DFT results

compound  space group  case  experiment  theory  result
hexagonal CaCuSi₂  P6₃/mmc  -  -  HSE  computed E_gap 0.00 eV
rhombohedral Ga₂Al₅P₄Sb₃  R3m  +4.5% biaxial strain parallel to (112̄0)  -  DFT-LDA  energy difference ΔE with respect to the unstrained lattice 41.12 meV/atom; avg. in-plane stress (+ = tension) 5.993 GPa
TiTaCuC  R3m  on the lattice of TiTaAuC  -  r²SCAN  in-plane ρλ product 22.27 10⁻¹⁶ Ω m²; ρ0 × λ (∥ c) 40.72 10⁻¹⁶ Ω m²
orthorhombic MgSiPAs  I2₁2₁2₁  -  -  HSE  computed E_gap 1.88 eV
cubic Ti₃TaN  Pm3̄m  -  -  r²SCAN  density of states within about 0.2 eV of the Fermi energy 0.510 states/eV per atom; Hill-averaged shear modulus GH 97.11 GPa; modulus of elasticity (Hill average) 248.5 GPa; c11 284.4 GPa; c12 139.5 GPa; c44 118.2 GPa
orthorhombic YRh₂Ga₂  Fmmm  -  -  HISS  volume 17.5 Å³ per atom
VCr2  I4/mmm  -  -  PET-OMAD-S (machine-learned potential)  Hill-averaged shear modulus GH 69.41 GPa; modulus of elasticity (Hill average) 188.7 GPa; c11 384.7 GPa; c12 145.2 GPa; c13 143.5 GPa; c33 379.8 GPa
tetragonal LuZrTaO₆  P4₂nm  -  -  SevenNet-l3i5 (machine-learned potential)  Hill-averaged shear modulus GH 84.45 GPa; modulus of elasticity (Hill average) 221.2 GPa; c11 240.1 GPa; c12 171.4 GPa; c13 134.6 GPa; c33 407.1 GPa
tetragonal CaZrIr  P4/nmm  -  -  PET-OMat-S (machine-learned potential)  Hill-averaged shear modulus GH 18.95 GPa; modulus of elasticity (Hill average) 51.91 GPa; c11 100.7 GPa; c12 69.58 GPa; c13 49.02 GPa; c33 76.01 GPa
tetragonal CuInGa₄S₈  P4̄2m  -  -  GGA-PBEsol  c33 65.40 GPa; c44 31.92 GPa; ν (Hill average) 0.262; speed of sound (longitudinal, polycrystalline) 4.521 km s⁻¹; aggregate shear-wave velocity VS 2.566 km s⁻¹; Debye temperature (elastic) 309.0 K
hexagonal FeCN₂  P6̄m2  -  -  GGA-PBEsol  net magnetization 0.00 μB/atom
monoclinic Y₂C₃N₆  C2/m  -  -  r²SCAN  avg. distance from C to its 2 NNs 1.223 angstrom
tetragonal In₄AsPBi₂  I4̄  -  -  GGA-PBEsol  volume 31.8 Å³ per atom
rock-salt TaC  -  -1.5% [111] uniaxial strain  -  GGA-PBEsol  lowest ω_opt(Γ) (< 0 if imaginary) 565.6 cm-1
chalcopyrite CuGaS₂  I4̄2d  -  volume 18.75 Å³/atom (diffraction)  MS-B86bl  volume 18.9 Å³ per atom
monoclinic Zn₂Sn₂PAs₃  C2  -  -  MACE-MPA-0 (machine-learned potential)  Debye temperature (elastic) 259.4 K